Simulation summary

According to r²SCAN, P2RuV [#164] (no spin) has a cell volume per atom of 14 Å³ per atom. At the r2SCAN+rVV10 level, AgBiPb2Se4 [#65] shows a cell volume per atom of 27 Å³ per atom. According to GGA-PBE, EuNi2Si2 [#139] has a cell volume per atom of 16 Å³ per atom. At the r2SCAN+U level, BaNi2O8Te [#1] shows a cell volume per atom of 14 Å³ per atom. At the r²SCAN level, Na2Sr2Ir2O9 [P321] shows a cell volume per atom of 13 Å³ per atom. According to r2SCAN+rVV10, BBiHf [#194] (no spin) has a cell volume per atom of 19 Å³ per atom. At the DFT-LDA level, CoPRu [#62] shows a cell volume per atom of 11 Å³ per atom. At the r²SCAN level, CeAl2Si2 [P-3m1] shows a cell volume per atom of 21 Å³ per atom. At the r²SCAN level, LuNaO8ReTa [#82] shows a cell volume per atom of 12 Å³ per atom. According to GGA-PBE, NbNi2B2 [C2/m] has a cell volume per atom of 10 Å³ per atom. According to r²SCAN, MgCu4Si [F-43m] has a cell volume per atom of 13 Å³ per atom. According to r²SCAN, K8Mo3Ni2O16 [#5] has a cell volume per atom of 19 Å³ per atom. According to r²SCAN, AgLiO6Ta2 [#139] has a cell volume per atom of 11 Å³ per atom. At the GGA-PBE level, Ir3La8Si3 [#146] shows a cell volume per atom of 27 Å³ per atom. According to r²SCAN, BeFeIrV [#216] has a cell volume per atom of 11 Å³ per atom. At the r²SCAN level, La3Lu5O12 [#6] shows a cell volume per atom of 14 Å³ per atom. According to r²SCAN, CuAuF5 [P-1] has a cell volume per atom of 14 Å³ per atom. Experiment gives it a volume of 13.74 Å³/atom (diffraction). At the r2SCAN+rVV10 level, K2HgIBr3 [P21] shows a cell volume per atom of 36 Å³ per atom. At the r²SCAN level, Ge2KPt4 [#166] (no spin) shows a cell volume per atom of 20 Å³ per atom. According to HSE, Hf4O13Ta2 [#46] has a cell volume per atom of 11 Å³ per atom. At the r²SCAN level, As2Co2Th [#129] (no spin) shows a cell volume per atom of 16 Å³ per atom. According to optB86b-vdW, Cl2Sn [#143] has a cell volume per atom of 25 Å³ per atom. Experimentally, Cl2Sn (Pnma) has a volume of 26.49 Å³/atom (diffraction). At the r²SCAN level, Be2SiO4 [I-4] shows a cell volume per atom of 9 Å³ per atom. In the lab, Be2SiO4 (R-3) shows a volume of 8.75 Å³/atom (298 K, diffraction). At the r2SCAN+rVV10 level, AlPO4·6H2O [#186] shows a cell volume per atom of 9 Å³ per atom. According to r²SCAN, Be4MoV [#216] has a cell volume per atom of 10 Å³ per atom. According to r²SCAN, O3ReSr [#167] has a cell volume per atom of 12 Å³ per atom. According to r2SCANh, BeMg2Se4Zn [#82] has a cell volume per atom of 23 Å³ per atom. At the r2SCAN+rVV10 level, CuLaRu2V2 [#63] shows a cell volume per atom of 17 Å³ per atom. At the r2SCAN+U level, F6Rb3V [#166] shows a cell volume per atom of 19 Å³ per atom. At the r²SCAN level, AgS6V3 [#2] shows a cell volume per atom of 20 Å³ per atom. According to r2SCAN+U, quadruple perovskite CeCu3Fe4O12 [Im-3] has a cell volume per atom of 10 Å³ per atom. At the r²SCAN level, RbNaBe2F6 [I4/mmm] shows a cell volume per atom of 14 Å³ per atom.